baddeleyite-type HfO$_2$, Al–Sn complex (Al$_{Hf}$–Sn$_{Hf}$) by HSE06 hybrid DFT (remark: shallow levels aren't counted) => lowest stable charge state -3 e
SiO$_2$, interstitial Au diffusion, α-quartz, 1+ charge state by HSE06 hybrid DFT (remark: this method missed its lab check) => migration barrier along [0 0 1] 0.29 eV
Ba$_2$NiIrIn$_4$ in Amm2, no. 38, (010) face, outermost layer Ba$_2$NiIrIn$_4$, subsurface Ba$_2$NiIrIn$_4$ by r2SCAN meta-GGA => out-of-plane displacement of outer barium atoms (positive away from the slab centre) 0.03 Å, out-of-plane displacement of outer nickel atoms (positive away from the slab centre) -0.32 Å, out-of-plane displacement of outer iridium atoms (positive away from the slab centre) -0.29 Å, out-of-plane displacement of outer indium atoms (positive away from the slab centre) 0.04 Å
InTe in R$\bar{3}$m, no. 166, O substituting for Te, in the growth regime where the defect forms most readily by r²SCAN+rVV10 with HSE06 band edges => formation energy (charge 0, Fermi level at VBM) 1.21 eV, formation energy (charge -1, Fermi level at VBM) 2.42 eV, formation energy (charge -2, Fermi level at VBM) 3.30 eV
Cu2HgSnS4 in I-42m, (110) surface, ending in Cu2S2 over HgSnS2 by r2SCAN meta-GGA => vacuum work function 5.62 eV
VSe$_2$ in C2/m, no. 12 by r²SCAN+rVV10 => M$_{tot}$ (monolayer) 1.09 μB per formula unit, layer thickness between outermost atomic planes 3.08 Å, basal spacing of the crystal 6.30 Å, minimum interatomic separation between neighbouring layers 3.76 Å
MgGa$_2$SiN$_4$ in I$\bar{4}$2m, no. 121, Mg vacancy by DD-RSH-CAM (remark: further charges may be stable) => double acceptor level (-/2-) above E$_v$ 2.47 eV, double acceptor level (-/2-) below E$_c$ 2.36 eV
tetragonal LaOF in P4/nmm, Hf on La's site, in the growth that favours it most by r²SCAN with HSE06 band edges => defect formation energy at mid-gap 0.07 eV
ZnCN$_2$ in I$\bar{4}$2d, no. 122 by r2SCAN meta-GGA => atomic volume 13.1 Å^3/atom; vs experiment: volume = 13.16 Å³/atom (293 K, diffraction)
Tm$_4$Ni$_2$InGe$_4$ in C2/m, no. 12, (010) face, outermost layer Tm$_4$Ni$_2$InGe$_4$, subsurface Tm$_4$Ni$_2$InGe$_4$ by r2SCAN meta-GGA => γ$_{surf}$ 1.69 J m-2
CrTaF$_6$ in I4/mmm, no. 139, (112) face, outermost layer half a layer of F, subsurface F, from the bulk band edges by r2SCAN meta-GGA => ionization potential 4.08 eV
tri-α-PbO2-type ZnTa$_2$O$_6$, (131) face, outermost layer 2 O, subsurface O, from the bulk band edges by HSE06 hybrid DFT => ionization potential 8.74 eV
La$_6$SiP$_2$Se$_3$ in C2/m, no. 12, (001) face, outermost layer half a layer of P, subsurface La, Se, La and Si by r²SCAN+rVV10 => vacuum work function 2.92 eV
zinc-blende ZnS, Ag–Cl complex (Ag$_{Zn}$–Cl$_{S}$) by r2SCAN meta-GGA => lowest obtained energy ΔE$_{min}$ at 4.47 Å defect spacing and charge 0, measured from the closest-pair configuration 0.37 eV
Cd$_2$ZnSe$_3$ in Imm2, no. 44, (100) face, outermost layer Cd$_2$ZnSe$_3$, subsurface Cd$_2$ZnSe$_3$, from the bulk band edges by HSE06 hybrid DFT => CBM depth below vacuum 4.52 eV
M-YTaO$_4$ in C2/c, no. 15, Cl substituting for O, frac. coords [0.16, 0.29, 0.66], Wyckoff symbol 8f by r²SCAN with HSE06 band edges (remark: further charges may be stable) => unpaired-spin count for q = +1 0.00, unpaired-spin count for q = 0 1, unpaired-spin count for q = -1 0.00
Bi$_3$As in R3m, no. 160 by r²SCAN+rVV10 => ΔE$_f$ 0.01 eV per atom
Hf$_3$CN$_2$ in Immm, no. 71 by r2SCAN meta-GGA => ΔE$_f$ -1.68 eV per atom
Ho6Co2Al in Immm, (101) surface, ending in half a plane of Al over Co by r2SCAN meta-GGA => tensile surface stress τ averaged over in-plane directions 0.3 N/m
CsDyS4 in P4/nbm, Cs vacancy by HSE06 hybrid DFT (remark: 4f levels left out) => acceptor level (0/-) above E$_v$ 0.08 eV, acceptor level (0/-) below E$_c$ 1.91 eV
Mg3BiN in Pm-3m, Al on Mg's site by HSE06 hybrid DFT => donor level (+/0) above E$_v$ 1.26 eV, donor level (+/0) below E$_c$ 0.00 eV
GeAsP in C2, no. 5 by r²SCAN+rVV10 => exfoliation energy 16.9 meV/Å², E$_{exf}$ per atom 72 meV per atom, exfoliation energy E$_{exf}$ referenced to a more stable stacking sequence 24.0 meV/Å², depth of the monolayer valence band maximum below the vacuum level 5.76 eV
PrV$_2$Al$_{20}$ in Fd$\bar{3}$m, no. 227, neutral Pr vacancy, at the Pr-rich extreme by r2SCAN meta-GGA => E$_{form}$ 2.39 eV
ZnGa$_2$O$_4$ spinel, Ga vacancy by r²SCAN with HSE06 band edges => triple acceptor level (2-/3-) above E$_v$ 2.64 eV, triple acceptor level (2-/3-) below E$_c$ 1.76 eV
NdMoO4Br in P-1, Mo on Nd's site, site 2i at 0.1 0.36 0.23 by r²SCAN with HSE06 band edges (remark: further charges may be stable) => non-4f unpaired-electron count for net charge +3 0.00, non-4f unpaired-electron count for net charge +2 1, non-4f unpaired-electron count for net charge +1 2, non-4f unpaired-electron count for net charge 0 3, non-4f unpaired-electron count for net charge -1 4
Bi$_2$Cu$_2$O$_2$TeSe in P4mm, no. 99, (102) face, outermost layer Cu, subsurface O and Se, from the bulk band edges by HSE06 hybrid DFT => ionization potential 4.67 eV
AgHfF5 in Immm, (001) surface, ending in F over AgHfF3, from the bulk band edges by r2SCAN meta-GGA => CBM depth below vacuum 4.00 eV
CuTeBr in P2$_1$/c, no. 14 by HSE06 hybrid DFT => theoretical monolayer band gap 1.35 eV
alpha-ZrI$_2$, Br substituting for I, 2e site, x = 0.39, y = 0.25, z = 0.85, in the growth limit that most favours the defect by r²SCAN+rVV10 with HSE06 band edges => defect formation energy at mid-gap 0.09 eV
Sr2Cu2HfS5 in C2/m, (20-1) surface, ending in half a plane of HfS2 over Cu, from the bulk band edges by r2SCAN meta-GGA => ionization potential 5.47 eV
fcc Pb, (100) face, outermost layer Pb, subsurface Pb by r2SCAN meta-GGA => tensile surface stress τ averaged over in-plane directions 0.3 N/m
Hf$_2$RhAl$_3$ in R$\bar{3}$m, no. 166, (10$\bar{1}$1) face, outermost layer Hf, subsurface Al and, on the other side, outermost layer RhAl$_2$, subsurface Hf by r2SCAN meta-GGA => averaged surface energy E$_{surf}$ 1.94 J m-2, mean tensile surface stress averaged over in-plane directions 1.8 N/m